First-principles data

PBE+D3(BJ) predicts that a sheet of HfZrS2Se2 (P2/m) (2 layers) has a calculated minimum vertical band gap of 0.549 eV.

revPBE predicts that tantalum pentoxide (Cmmm, orthorhombic) has a calculated minimum vertical band gap of 2.869 eV. Experimentally, Ta2O5 (Amm2) has a band gap of 4.0 eV (powder, diffuse reflectance).

HSE06@PBE predicts that WMoSe4 (Pmma, orthorhombic) has a calculated minimum vertical band gap of 1.530 eV. Experimentally, WMoSe4 (alloy, P63/mmc) has a smallest direct gap of 1.56 eV (optical absorption at room temperature).

DFT-PBEsol gives HfSSe (P3m1) a calculated minimum vertical band gap of 1.446 eV.

DFT-PBE gives rutile HfO2 (P42/mnm) a calculated minimum vertical band gap of 3.895 eV. As measured, HfO2 (phase not stated) has a smallest direct gap of 5.9 eV.

DFT-HSE06 gives Al2TeSe (R3m, rhombohedral) a calculated minimum vertical band gap of 2.035 eV.

HSE06@PBE gives vacancy-ordered double perovskite cesium hexabromostannate (Fm-3m, cubic) a calculated minimum vertical band gap of 2.361 eV.

DFT-r2SCAN predicts that the (010) surface of monoclinic sodium hydroxide (10.1 Å film) has a calculated minimum vertical band gap of 3.388 eV.

DFT-HSE06 predicts that the (10-11) surface of titanium dioxide (P3221, trigonal) (3.9 Å film) has a calculated minimum vertical band gap of 4.266 eV. When bulk TiO2 (anatase, I41/amd) is measured, the smallest direct gap is 3.5 eV.

DFT (LDA) predicts that α-cristobalite-like carbon dioxide (P41212, tetragonal) has a calculated minimum vertical band gap of 6.640 eV.

HSE06@PBE predicts that ottemannite Sn2S3 (Pnma) has a calculated minimum vertical band gap of 1.116 eV.

HSEsol gives ScZnAlO4 (R3m) a calculated minimum vertical band gap of 4.998 eV.

DFT (LDA) predicts that the (110) surface of Ca3BN3 (P4/mmm) (12.6 Å film) has a calculated minimum vertical band gap of 0.677 eV.

DFT-PBE gives the (010) surface of InGaAlAs3 (Imm2, orthorhombic) (4.1 Å film) a calculated minimum vertical band gap of 1.403 eV.

DFT-r2SCAN predicts that a (001) slab of magnesium oxide (about 8 Å thick, with Zn for the outermost Mg) has a calculated minimum vertical band gap of 3.255 eV.

DFT-PBEsol predicts that the (110) surface of chalcopyrite CuInSe2 (I-42d) (4.1 Å film) has a calculated minimum vertical band gap of 1.294 eV. In the lab, bulk CuInSe2 (chalcopyrite, I-42d) shows a band gap of 1.04 eV (300 K).

HSE06@PBE gives the (100) surface of Ba2CdAs2 (Cmc21, orthorhombic) (6.8 Å film) a calculated minimum vertical band gap of 1.337 eV.

LDA (VWN) gives a 2D sheet of Ge2Sb2Se5 (P-3m1, trigonal) (1 layer) a calculated minimum vertical band gap of 0.674 eV.

LDA (VWN) gives a sheet of Zr2Se3S (Cm) (2 layers) a calculated minimum vertical band gap of 0.316 eV.

HSE06@PBE predicts that a 2D sheet of orthorhombic germanium monosulfide (1 layer) has a calculated minimum vertical band gap of 2.627 eV. When bulk GeS (Pnma) is measured, the smallest direct gap is 1.6 eV (single crystal, room-temperature absorption).

r2SCAN+rVV10 gives the (010) surface of Sc2S3 (C2/m) (5.5 Å film) a calculated minimum vertical band gap of 1.837 eV. Experimentally, bulk Sc2S3 (Fddd) has a band gap of 2.8 eV.

rVV10 predicts that SiGe5C6 (P31m) has a calculated minimum vertical band gap of 0.733 eV.

DFT-PBE predicts that the (11-20) surface of zinc silicon nitride (P3m1, trigonal) (6.1 Å film) has a calculated minimum vertical band gap of 1.266 eV.

DFT-HSE06 predicts that ScSnSe2I (I-4m2, tetragonal) has a calculated minimum vertical band gap of 1.071 eV.

HSE03 predicts that InSbSeTe2 (R3m, rhombohedral) has a calculated minimum vertical band gap of 0.474 eV.

DFT-HSE06 predicts that Ge2Sc2SeTe4 (Cm) has a calculated minimum vertical band gap of 1.425 eV.

HSE06@PBE predicts that the (010) surface of RbInBr4 (P21/c) (7.2 Å film) has a calculated minimum vertical band gap of 3.811 eV.

DFT-HSE06 gives the (11-20) surface of PbSnTe2 (R-3m, rhombohedral) (9.2 Å film) a calculated minimum vertical band gap of 1.214 eV.

optB88-vdW gives the (11-20) surface of SrZrBi2 (R-3m, rhombohedral) (8.6 Å film) (remark: doubtful: the gap is so narrow that the bands may be crossed or inverted) a calculated minimum vertical band gap of 0.043 eV.

DFT-PBE predicts that Cs2TiBrICl4 (I4mm) has a calculated minimum vertical band gap of 1.210 eV.

DFT (LDA) gives a 2D sheet of Bi2Te2S (R-3m, rhombohedral) (2 layers) a calculated minimum vertical band gap of 0.563 eV. Experiment gives bulk Bi2Te2S (R-3m) a band gap of 0.22 eV (polycrystal, from the Seebeck coefficient against temperature).

TPSS gives RuIn3 (P42/mnm, tetragonal) a calculated minimum vertical band gap of 0.592 eV.